At the Stillinger-Weber (force field) level, Hg3STe2 (space group P3m1) (+1.5% [0001] uniaxial strain, lateral dimensions fixed) shows an E_strain of 1.589 meV/atom and a σ_uniaxial (tensile > 0) of 1.113 GPa.
According to PBE+D3(BJ), LiPSe2 (space group Cc) has an E_f of -0.54 eV/atom.
At the r2SCAN meta-GGA level, Ni2Cu3Al3 (space group P4mm) (15 GPa) shows a N(E) within ~0.2 eV of E_F of 0.346 states/eV per atom.
At the DFT (PBE) level, KNaLi2Se2 (space group P4mm) (ε_biax = -1% in the (001) plane) shows a static relative permittivity of 11.4.
At the DFT-LDA level, ordered Mg0.5Zn0.5O (space group R-3m) shows a relative permittivity ε_r (electronic contribution, averaged over directions) of 4.163, a long-wavelength index of refraction (isotropic average) of 2.040 and a n_e − n_o of -0.038.
At the DFT (PBEsol) level, Mg2LaPt9 (space group R-3m) shows a calculated density of 15.31 g/cm^3, a mean nearest-neighbour (NN) spacing of 2.728 Å, an a of 5.305 Å, a lattice parameter c of 25.95 Å and an average distance from the Pt site to its first coordination shell of 2.667 Å.
According to PBE+D3(BJ), TaMoS2Se2 (space group P-6m2) ((0001) plane strained biaxially by -3%, remaining dimensions unchanged) has a mean nearest-neighbour (NN) spacing of 2.481 Å, a shortest center-to-vertex distance in the Se coordination polyhedron of 2.556 Å and a d_max from Se to its first coordination shell of 2.556 Å.
According to EAM (force field), cobalt monoaluminide (CoAl) (space group P213) (+0.5% uniaxial strain parallel to [001]) has an E_strain of -0.001 meV/atom and a σ_uniaxial (tensile > 0) of 0.211 GPa.
According to DFT-LDA, ordered MoS1.5Se0.5 (space group P21/m) ((001) plane strained biaxially by +2.4%, remaining dimensions unchanged) has an E_strain of 17.66 meV/atom and an average in-plane stress (σ_xx + σ_yy)/2 (tensile > 0) of 6.372 GPa.
At the DFT (PBEsol) level, Na2Mn3P2Cl2 (space group C2/c) shows a volume of 17.8 A^3/atom.
At the PET-MAD-S 1.6 (machine-learned potential) level, CsKAgBiBr6 (space group F-43m) (+0.75% biaxial strain in the (110) plane) shows an E_strain of -0.429 meV/atom and an average in-plane stress (σ_xx + σ_yy)/2 (tensile > 0) of 0.126 GPa.
According to PET-OMat-S+D3(BJ) (machine-learned potential), demicheleite-(Br) (bismuth thiobromide) (+1.5% uniaxial strain parallel to [010]) has a volume of 26.9 A^3/atom. As measured, unstrained BiSBr (Pnma) has a volume of 26.00 Å³/atom (diffraction).
According to Stillinger-Weber (force field), CdZn5SeTe5 (space group P3m1) has a volume of 28.2 A^3/atom.
At the DFT (PBE) level, CdPt2 (space group Fd-3m) shows a calculated band gap E_g of 0.00 eV.
According to PET-MAD-S 1.6 (machine-learned potential), ZrGe2N4 (space group R3m) (remark: without LO-TO splitting) has a highest-frequency Γ mode without LO–TO splitting of 895 cm-1.
At the DFT (PBE) level, NiCuHg2 (space group P4/mmm) shows a N(E) within ~0.2 eV of E_F of 0.523 states/eV per atom and a Fermi-surface average of v_F of 6.275 10⁵ m/s.